Calculations on La4GeAsTe2 (#10) with r²SCAN yield a magnetic moment per atom of 0.0 μ_B/atom.
Calculations on monoclinic Sr2ScSbO6 with r²SCAN yield a κL along a at 300 K (BTE, r2SCAN) of 3.26 W/(m·K), a κ_lat,b (300 K, BTE, r2SCAN) of 3.79 W/(m·K), a lattice contribution to the c-axis thermal conductivity at 300 K from Boltzmann transport theory at the r2SCAN level of 3.24 W/(m·K), a Λ at κ_cum/κL = 0.5 (r2SCAN phonon BTE, 300 K) of 16.8 nm, a direction-averaged phonon thermal conductivity of the isotopically pure crystal at 300 K from the Boltzmann transport equation with r2SCAN of 3.41 W/(m·K) and a 4-phonon to total scattering rate ratio for heat-carrying modes (phonon BTE, r2SCAN, 300 K) of 13.1 %.
With strained cells' stresses (r2SCAN), we obtain for kesterite Ag2ZnGeS4 (#82) a longitudinal modulus used as AMSET input of 90 GPa.
With r²SCAN, we obtain for spinel CdAl2O4 a cell volume per atom of 10 Å^3/atom.
With r²SCAN, we obtain for C15 YAl2 a r2SCAN resistivity of a square wire of width 8 nm at 300 K, including any spin-orbit correction of 51.9 μΩ cm, a Drude momentum relaxation time of electrons at 300 K in r2SCAN, with any spin-orbit coupling correction included of 12.5 fs, a resistivity due to phonon scattering at 77 K, calculated with Ziman's formula of 3.21 μΩ cm, a r2SCAN plasma energy including any spin-orbit correction of 3.72 eV, a r2SCAN phonon-limited temperature coefficient of resistivity α at 300 K with any correction for spin-orbit coupling of 0.385 % per K and a resistivity along the most resistive direction divided by that along the least resistive (r²SCAN, any spin-orbit correction included) of 1.00.
Calculations on Sc2SiCl2 (#166) with r2SCAN+D4 yield a calculated E_gap of 0.0 eV.
With r²SCAN, we obtain for hexagonal Ti5Si3 a formation energy per atom of -0.8 eV atom⁻¹. In the lab, it shows a formation enthalpy of -580.3 kJ/mol (298 K).
With r²SCAN, we obtain for HoPt (#63) a ρph(300 K) along the best-conducting direction (r2SCAN) of 10.37 μΩ cm, a resistivity anisotropy ρ_max/ρ_min (r2SCAN) of 2.32, a phonon contribution to the resistivity at 77 K (Ziman formula, r2SCAN meta-GGA) of 3.04 μΩ cm, a r2SCAN relative temperature coefficient of the electron-phonon resistivity, d(ln ρ)/dT, at 300 K of 0.343 % per K, a τ_Drude (300 K, r2SCAN) of 12.5 fs and a r2SCAN plasma frequency of 5.24 eV.
Calculations on BaFeF4 (#36) with r2SCAN+U yield a formation energy per atom of -3.4 eV atom⁻¹.
With r²SCAN, we obtain for Ti2Si3 (#69) an rms electron velocity at the Fermi level of 3.89 10⁵ m/s, a plasma frequency along the a axis of 2.11 eV, an unscreened plasma frequency along b of 2.63 eV and a c-axis plasma energy ħω_p of 2.27 eV.
Calculations on TmBiO3 (#161) with PBE0 yield a calculated density of 9.02 g/cm3 and an energy above the lowest-energy combination of other phases of 41 meV per atom.
With r2SCAN+D4, we obtain for NbSe5 (#63) a calculated density of 5.36 g/cm3, an energy above the lowest-energy combination of other phases of 66 meV per atom and a DOS(EF) of 0.24 per eV per atom.
With G0W0@r2SCAN (with r2SCAN's spin-orbit coupling added), we obtain for ordered In0.75Ga0.25N (#8) a calculated Eg^dir (G0W0+SOC) of 0.88 eV and a calculated direct QP gap minus fundamental QP gap (G_0W_0, SOC included) of 0.00 eV.
Calculations on Ti2Si (I4/mcm) with r²SCAN yield a bulk modulus B of 149 GPa.
Calculations on TeSe2 (#164) with r2SCAN+rVV10 yield a bulk modulus B of 31 GPa.
Calculations on Cu2InGaO4 (P-3m1) with r²SCAN yield a magnetic moment per atom of 0.0 μ_B/atom.
Calculations on Sc2FeCo5B2 (#127) with r²SCAN yield a formation energy per atom of -0.4 eV atom⁻¹.
With phonons alone in r2SCAN, at 300 K, we obtain for La2Ni4CuB4 (C2/m) an electron mean free path λ at 300 K (r2SCAN) of 3.3 nm.
Calculations on ordered InAs0.25P0.75 (#38) with an optimally tuned hybrid with spin-orbit coupling yield a calculated E_gap of 1.0 eV.
Calculations on the (11-1) surface plane of Cd2Sn2As3P (#5) with r²SCAN yield a γ_surf of 0.6 J/m2.
Calculations on Lu3NiGa5 (#189) with r²SCAN yield a current spin polarization (I_maj − I_min)/(I_maj + I_min) of 0.00 %.
With perturbation theory (r2SCAN), we obtain for MgTeO4 (P21/c) (temperature: 900, bands: hse06, carriers: holes, doping: 19) an electronic relative permittivity εel provided to AMSET of 3.7.
With r²SCAN, we obtain for AgCuAl2O4 (#187) a magnetic moment per atom of 0.0 μ_B/atom.
With HSEsol, we obtain for CdInSbTe (#25) a calculated E_gap of 0.6 eV.
With r2SCAN+rVV10, we obtain for AuGeTe (Pca21) a cell volume per atom of 23 Å^3/atom.
With r²SCAN, we obtain for the (112) surface of SrZnCl4 (I41/a) a γ_surf of 0.3 J/m2.
With r2SCAN+rVV10, we obtain for orthorhombic Ag2SO4 a calculated density of 5.53 g/cm3, an energy above the lowest-energy combination of other phases of -33 meV per atom and a cohesive energy Ec of 3.99 eV atom⁻¹. Experimentally, Ag2SO4 (Fddd) has a density of 5.45 g/cm³ (orthorhombic, 302.4 K).
With r²SCAN, we obtain for Cs2Gd4Cu4S9 (C2/m) a shear elastic modulus of 30 GPa and a Young's modulus of 73 GPa.
With derived from AMSET without the carriers' screening of phonons (r2SCAN's bands fitted to HSE06's, with spin-orbit coupling), and from the phonons' Boltzmann equation (r2SCAN), we obtain for AgCuIn10S16 (#115) a maximum n-type thermoelectric figure of merit at 600 K (κL scaled from 300 K) of 0.153.
Calculations on Sc3Co2Ga9 (#71) with r²SCAN yield a formation energy per atom of -0.5 eV atom⁻¹.
With HSE06, we obtain for kesterite AgCuZnSnSe4 a calculated minimum direct band gap of 0.79 eV and a calculated band gap in the presence of spin-orbit coupling of 0.71 eV. Experimentally, AgCuZnSnSe4 (alloy, I-4) has a band gap of 1.12 eV (film).
With r2SCAN with the gap of HSE06, with independent particles, we obtain for LaNiTeO6 (#5) a film extinction coefficient at 365 nm of 0.05 and a refractive index n of the film at 365 nm of 2.25.